Simulation summary

Calculations on barium strontium tin telluride (BaSr3Sn2Te6) [Cm, #8] with PBEsol yield a mean distance from Ba to its 6 nearest neighbours of 3.402 Å and a mean distance from Sr to its 6 nearest neighbours of 3.306 Å.
Calculations on Cu2Al3 [P-3m1] (-1% uniaxial strain along [11-20]) with PET-MAD-S 1.6 (machine-learned potential) (remark: without LO-TO splitting) yield a highest zone-center phonon of 359 cm⁻¹.
With LDA+SOC, we obtain for F2LuS2Sc [Imma, #74] a hole mass (harmonic mean over directions) of 0.455 m_e.
With HSEsol, we obtain for As3Ga3InN [Pm, #6] (+1% biaxial strain in the (010) plane) a theoretical band gap of 0.00 eV.
With PBEsol, we obtain for intermetallic VRhCo4 [F-43m, #216] (remark: doubtful) a density of states within about 0.2 eV of the Fermi level of 1.560 states/eV per atom, a spin polarisation near the Fermi level of -58.94 %, a shear modulus (Hill average) of 95.86 GPa, a Young's modulus (Hill average) of 252.2 GPa, an elastic constant C11 of 350.1 GPa and an elastic constant C12 of 166.7 GPa.
Calculations on K2BaMgP2 [P-4m2] with HSE06 yield a density of 2.568 g/cm³, a mean distance to the nearest neighbour of 3.063 Å, a lattice constant a of 5.029 Å, a lattice constant c of 7.716 Å and a mean distance from the Ba site to its 4 nearest neighbours of 2.971 Å.
With optB88-vdW, we obtain for antiperovskite AuCa3N (+2.4% uniaxial strain along [001], other dimensions held) a lowest optical phonon at the zone centre (negative if imaginary) of 61.90 cm⁻¹.
In experiments on YSF (P63/mmc), the volume is 19.88 Å³/atom (diffraction). Calculations on YSF [Pnma] with r2SCAN yield a volume of 19.3 Å³ per atom.